DFT results

Crystal  Space group  Case  experimental value  Method  Volume [Å³/atom]
Pb$_{0.5}$In$_{0.5}$Te  Fm-3m, #225  substitutionally disordered alloy  -  r²SCAN+rVV10  31.9
CrPuO$_{3}$  Pnma, #62  -  -  DFT (r2SCAN)  11.4
Sc$_{0.375}$Y$_{0.625}$AlO$_{3}$  Pnma, #62  substitutionally disordered alloy  -  DFT (r2SCAN)  9.9
Ni$_{2}$MnBr$_{6}$  C2/m, #12  -  -  r²SCAN+U+rVV10  24.8
Y$_{2}$Mo$_{0.5}$Mn$_{1.5}$O$_{7}$  Fd-3m, #227  substitutionally disordered alloy  -  r²SCAN+U  11.6
Mn$_{2}$SnS$_{4}$  Cmmm, #65  -  -  DFT (r2SCAN)  20.1
Hf$_{5}$NbC$_{6}$  C2/m, #12  -  -  DFT (r2SCAN)  12.2
Sc5SiTe4  I4/m  -  -  DFT (r2SCAN)  24.7
cubic HfV$_{2}$O$_{7}$  Pa-3, #205  -  volume = 16.77 Å³/atom (diffraction)  DFT (r2SCAN)  17.5
Ir$_{0.25}$Rh$_{0.75}$O$_{2}$  P4$_{2}$/mnm, #136  substitutionally disordered alloy  -  DFT (r2SCAN)  10.4
hafnon (HfSiO$_{4}$)  -  -  volume = 10.73 Å³/atom (diffraction)  DFT (r2SCAN)  10.8
Bi$_{3}$SbO$_{7}$  P-1, #2  -  volume = 14.88 Å³/atom (diffraction)  DFT (r2SCAN)  15.0
Co0.5Ru0.5Ga  Pm-3m  random alloy  -  DFT (r2SCAN)  12.7
Sc$_{7}$Si$_{2}$Te$_{2}$  Imm2, #44  -  -  DFT (r2SCAN)  22.2
Gd0.875Bi0.125VO4  I41/amd  random alloy  -  DFT (r2SCAN)  13.8
Ga$_{2}$TeSe$_{2}$  I4$_{1}$md, #109  -  volume = 28.26 Å³/atom (diffraction)  r²SCAN+rVV10  28.3